DFT results

PET-MAD-S 1.6 (machine-learned potential) gives MgRh₃Y₃Zn₂ [Amm2] a B_0 of 92 GPa. SevenNet-l3i5 (machine-learned potential) gives CaO₆SeTi [P312] (lattice parameters set to CaGeSeO₆ values) a B_0 of 114 GPa. MACE-MPA-0 (machine-learned potential) predicts that AgMoNb₂Ru₄ [P4/mmm] (remark: doubtful: it relaxed to a cell whose proportions differ from the given one's by over 8%) has a B_0 of 242 GPa. DFT (LDA) predicts that Al₂CoCuRh₂Ti₂ [P4̄m2] has a B_0 of 203 GPa. DFT-r2SCAN gives CoCu [Pmma] (under an applied pressure of 20 GPa) a B_0 of 272 GPa. DFT-PBEsol predicts that Al₃NbRu₂ [P4/mmm] has a B_0 of 189 GPa. PET-OMat-S (machine-learned potential) gives RhSe₂Tl [R3̄m] a B_0 of 46 GPa. EAM (force field) gives Cu₆TaTi₂ [P6/mmm] a B_0 of 120 GPa. As measured, CaTiO3 (Pnma) has a bulk modulus of 181 GPa (orthorhombic perovskite, 300 K, high-pressure XRD equation of state). DFT-HSE06 gives orthorhombic CaTiO3 [Pnma] a B_0 of 194 GPa. PET-MAD-S 1.6 (machine-learned potential) predicts that ordered CuZnS₀.₅Se₁.₅ [Cmmm] has a B_0 of 90 GPa. MACE-MPA-0 (machine-learned potential) predicts that NiSe₄Y₅ [I4/m] has a B_0 of 64 GPa. In the lab, BaO (Fm-3m) shows a bulk modulus of 74.06 GPa (298 K, isothermal). PET-OMAD-S (machine-learned potential) predicts that NaCl-type baria has a B_0 of 73 GPa. DFT-HSE06 gives AsB₂P [I4̄2d] a B_0 of 161 GPa. DFT-PBEsol gives Sc2Cu2Al [Immm] a B_0 of 98 GPa. When NbO2 (tetragonal, I41/a) is measured, the bulk modulus is 235.8 GPa (298 K, adiabatic, Hill average from single-crystal constants, ultrasonic pulse). DFT-r2SCAN gives niobium(IV) oxide (NbO₂) [I4₁/amd] a B_0 of 200 GPa. rVV10 gives C20H8I2Mn2O8S2 [P-1] a B_0 of 14 GPa. DFT-HSE06 predicts that BiHgP [R3m] (remark: doubtful: it relaxed to a cell whose proportions differ from the given one's by over 8%) has a B_0 of 15 GPa. DFT-PBEsol gives In2MoO6 [I-42m] a B_0 of 146 GPa. SevenNet-l3i5 (machine-learned potential) predicts that MgPdZr [P6̄2m] has a B_0 of 103 GPa. DFT-PBEsol predicts that CoMn₄Nb [F4̄3m] has a B_0 of 261 GPa. DFT-r2SCAN predicts that RaO [Fm-3m] has a B_0 of 68 GPa. PET-MAD-S 1.6 (machine-learned potential) predicts that N₂V₂WZr [I4̄m2] has a B_0 of 250 GPa. DFT-PBEsol gives NbPt₆Sn [P4/mmm] a B_0 of 244 GPa. DFT-PBEsol predicts that niobium gallium carbide (Nb₂GaC) [R3m] has a B_0 of 192 GPa.